Computed values

Compound  Space group  System  lab value  Method  Result
RaPt5  #191  -  -  DFT (r2SCAN)  energy of formation -0.48 eV/atom
Na2PdSe2  #36  -  -  optB86b-vdW  energy of formation -0.81 eV/atom
Ca8Mg8GeO4(AsO4)7F8(100) slab  #5  -  -  DFT (r2SCAN)  ionization energy 6.54 eV
beta-tantalum metal(210) slab  #136  -  Ta (bcc, Im-3m): mean surface energy 2.8 J/m²  DFT-PBEsol  surface energy 2.88 J/m2
CeTeO5  #15  element: O, face: (1 0 0)  -  DFT (r2SCAN)  energy of a vacancy of O in a face -0.01 eV
Bi2SnSe4  #166  -  -  hybrid DFT (HSE06)  calculated least direct gap 0.74 eV; calculated band gap with spin-orbit coupling 0.19 eV
PbMg7Sc16O32  #215  -  -  r2SCAN0  net moment 0.00 μB/atom
LaNi2Cu2Al  #65  -  -  DFT (r2SCAN)  energy of formation -0.34 eV/atom
AgGaOS  #14  -  -  HISS  calculated band gap by HISS 2.46 eV; calculated excess of the least direct gap over the band gap by HISS 0.15 eV
Rb2Pb2Se3  P21/c  -  -  DD-RSH-CAM with spin-orbit coupling  calculated excess of the least direct gap over the band gap by DD-RSH-CAM 0.35 eV
PtAg5  #12  -  -  DFT (r2SCAN)  mean surface energy of the equilibrium shape 1.06 J/m²; share of the equilibrium shape on its main form of face 30 %; flatness of the equilibrium shape 1.02; elongation of the equilibrium shape 1.02; sphericity of the equilibrium shape 0.93; formation energy of a 5 nm particle 0.122 eV per atom
Tl7S5  C2/m  (101) surface  -  DFT (r2SCAN)  work function 4.25 eV
KHC5O4S2(001) slab  #14  -  -  DFT (r2SCAN)  surface energy 0.13 J/m2
LuIn  Pm-3m  -  -  r2SCAN+rVV10  net moment 0.00 μB/atom
MgBeSn2As4  #82  -  -  r2SCAN+rVV10  energy of the cheapest swap of two unlike atoms 0.05 eV
AgGa24B7N32  #1  -  -  DFT (r2SCAN)  volume 10.4 Å³/atom
YGa6(101) slab  #125  -  -  DFT (r2SCAN)  surface energy 0.87 J/m2
ordered P2Se1.5S1.5  #26  -  -  r2SCAN+rVV10  density 3.50 g/cm³; energy above competing phases 158 meV/atom; cohesive energy 3.14 eV/atom
BaSbSe2F  P-1  -  volume 26.88 Å³/atom (293 K, diffraction)  r2SCAN+rVV10  volume 27.1 Å³/atom
cesium tetraperoxotantalate  #121  -  -  r2SCAN+rVV10  energy of formation -1.63 eV/atom
LaCoAl3Si  #51  -  -  DFT (r2SCAN)  elongation of the equilibrium shape 1.02; flatness of the equilibrium shape 1.2; share of the equilibrium shape on its main form of face 31 %; mean surface energy of the equilibrium shape 1.108 J/m²; formation energy of a 5 nm particle -0.287 eV per atom; sphericity of the equilibrium shape 0.94
Ag2ZnSnSeS3  #8  -  -  HSE06 with spin-orbit coupling where it matters, at 300 K  density-of-states mass of the holes in HSE06 1.20 mₑ
Sc7Al24SbN32  #35  -  -  r2SCANh  energy of formation -1.48 eV/atom
Y2GaSn  P21/m  (111) surface  -  r2SCAN+rVV10  work function 3.87 eV